Simulation summary

Ag, thin (0001)-oriented layer, thickness of about 7 Å, with substitution of the outermost Ag by In by PBE (remark: doubtful) => D(E) averaged from about 0.2 eV below to about 0.2 eV above E$_{F}$ 0.291 states/eV per atom
Au$_{4}$Cr (I4/m) by PBEsol => D(E) averaged from about 0.2 eV below to about 0.2 eV above E$_{F}$ 0.503 states/eV per atom, spin polarization near the Fermi level 27.78 %, maximum site-projected spin moment 3.613 μ_B [expt.: ordered moment = 3.2 μB (Au4X structure, for Cr, literature magnetic measurement)]
VHfS$_{4}$ (C2/m), isolated sheet, layer number N = 1 by r2SCAN (remark: doubtful: the k-mesh, or the interpolation on it, may be too coarse) => D(E) averaged from about 0.2 eV below to about 0.2 eV above E$_{F}$ 0.283 states/eV per atom
WZrC$_{2}$(11$\bar{2}$0) (P$\bar{6}$m2), 9.1 Å slab by PBEsol => D(E) averaged from about 0.2 eV below to about 0.2 eV above E$_{F}$ 0.622 states/eV per atom
Sn$_{2}$Zr$_{2}$SSe$_{7}$ (Cm), isolated sheet, layer number N = 1 by LDA => D(E) averaged from about 0.2 eV below to about 0.2 eV above E$_{F}$ 0.211 states/eV per atom
CoRuSi$_{2}$(001) (P2$_{1}$), 13.7 Å slab by PBE => D(E) averaged from about 0.2 eV below to about 0.2 eV above E$_{F}$ 0.508 states/eV per atom, spin polarization near the Fermi level -6.77 %, maximum site-projected spin moment 0.587 μ_B
MnP-type NiSi(001) (Pnma), 8.4 Å slab by PBEsol => D(E) averaged from about 0.2 eV below to about 0.2 eV above E$_{F}$ 0.528 states/eV per atom
TiHf$_{2}$C$_{3}$(010) (Cmmm), 6.8 Å slab by PBEsol => D(E) averaged from about 0.2 eV below to about 0.2 eV above E$_{F}$ 0.236 states/eV per atom
Cu$_{2}$Sb(001) (P4/nmm), 12.3 Å slab by PBEsol => D(E) averaged from about 0.2 eV below to about 0.2 eV above E$_{F}$ 0.406 states/eV per atom
fluorite-type CoSi$_{2}$(111) (Fm$\bar{3}$m), 15.5 Å slab by PBE => D(E) averaged from about 0.2 eV below to about 0.2 eV above E$_{F}$ 0.472 states/eV per atom
Fe$_{2}$KAs$_{2}$(101) (I4/mmm), 7.2 Å slab by PBEsol => D(E) averaged from about 0.2 eV below to about 0.2 eV above E$_{F}$ 0.798 states/eV per atom, spin polarization near the Fermi level -54.55 %, maximum site-projected spin moment 2.226 μ_B
CdO, thin (001)-oriented layer, thickness of about 12 Å, with substitution of the outermost Cd by Fe by revPBE => D(E) averaged from about 0.2 eV below to about 0.2 eV above E$_{F}$ 0.836 states/eV per atom, spin polarization near the Fermi level -95.45 %, maximum site-projected spin moment 3.544 μ_B
TiNiSi2 (Pmn21), (100) surface, 3.8 Å film by PBEsol => D(E) averaged from about 0.2 eV below to about 0.2 eV above E$_{F}$ 0.580 states/eV per atom
BaSn5 (P6/mmm) by PBEsol (remark: doubtful) => D(E) averaged from about 0.2 eV below to about 0.2 eV above E$_{F}$ 0.399 states/eV per atom
Pt$_{2}$Si (P$\bar{6}$2m) by r2SCAN => D(E) averaged from about 0.2 eV below to about 0.2 eV above E$_{F}$ 0.197 states/eV per atom
MnCuZn2 (P4/mmm) by PBEsol => D(E) averaged from about 0.2 eV below to about 0.2 eV above E$_{F}$ 0.499 states/eV per atom, average band velocity magnitude at E$_{F}$ 5.231 10⁵ m/s, spin polarization near the Fermi level -33.86 %, maximum site-projected spin moment 2.834 μ_B
PbAg(110) (Pm$\bar{3}$m), 10.4 Å slab by WC => D(E) averaged from about 0.2 eV below to about 0.2 eV above E$_{F}$ 0.511 states/eV per atom
Al (Fm-3m), (111) surface, 7.0 Å film by PBEsol (remark: doubtful) => D(E) averaged from about 0.2 eV below to about 0.2 eV above E$_{F}$ 0.332 states/eV per atom
SnSrP, thin (100)-oriented layer, slab thickness of about 9 Å, indexed in the ordered cell, Sn atoms nearest the surface replaced with Bi by PBE (remark: doubtful) => D(E) averaged from about 0.2 eV below to about 0.2 eV above E$_{F}$ 0.370 states/eV per atom
Ti, thin (0001)-oriented layer, thickness of about 12 Å, with substitution of the outermost Ti by Ta by PBEsol => D(E) averaged from about 0.2 eV below to about 0.2 eV above E$_{F}$ 1.083 states/eV per atom
CoIrGeSi(100) (P2$_{1}$), 9.3 Å slab by PBE => D(E) averaged from about 0.2 eV below to about 0.2 eV above E$_{F}$ 0.826 states/eV per atom
WNi (P4/mmm) by WC => D(E) averaged from about 0.2 eV below to about 0.2 eV above E$_{F}$ 0.912 states/eV per atom
Al$_{6}$Co(110) (Immm), 11.3 Å slab by PBE => D(E) averaged from about 0.2 eV below to about 0.2 eV above E$_{F}$ 0.458 states/eV per atom
VZrHfN$_{3}$ (P3m1) by r2SCAN (remark: doubtful) => D(E) averaged from about 0.2 eV below to about 0.2 eV above E$_{F}$ 0.500 states/eV per atom
SrNi2Ge2 (I4/mmm), (101) surface, 3.8 Å film by r2SCAN+rVV10 => D(E) averaged from about 0.2 eV below to about 0.2 eV above E$_{F}$ 0.352 states/eV per atom
CdI2-type PtSe$_{2}$, isolated sheet, 4 ML by LDA (VWN) (remark: doubtful) => D(E) averaged from about 0.2 eV below to about 0.2 eV above E$_{F}$ 0.205 states/eV per atom
HfTiCSi (Pmc21), (010) surface, 14.4 Å film by LDA => D(E) averaged from about 0.2 eV below to about 0.2 eV above E$_{F}$ 0.447 states/eV per atom
Ga$_{5}$Mo$_{2}$(100) (P4/mbm), 4.6 Å slab by PBEsol => D(E) averaged from about 0.2 eV below to about 0.2 eV above E$_{F}$ 0.473 states/eV per atom
ReTe$_{2}$(110) (Pa$\bar{3}$), 9.2 Å slab by PBEsol => D(E) averaged from about 0.2 eV below to about 0.2 eV above E$_{F}$ 0.709 states/eV per atom
NiCo$_{2}$Si$_{6}$(100) (Immm), 7.6 Å slab by PBE => D(E) averaged from about 0.2 eV below to about 0.2 eV above E$_{F}$ 0.548 states/eV per atom
Fe$_{2}$AsCl (P4mm), isolated sheet, layer number N = 1 by PBE+D3(BJ) => D(E) averaged from about 0.2 eV below to about 0.2 eV above E$_{F}$ 0.410 states/eV per atom, spin polarization near the Fermi level 43.35 %, maximum site-projected spin moment 2.344 μ_B
Sn$_{4}$Pt(001) (Ccce), 12.8 Å slab by r2SCAN+SOC => D(E) averaged from about 0.2 eV below to about 0.2 eV above E$_{F}$ 0.426 states/eV per atom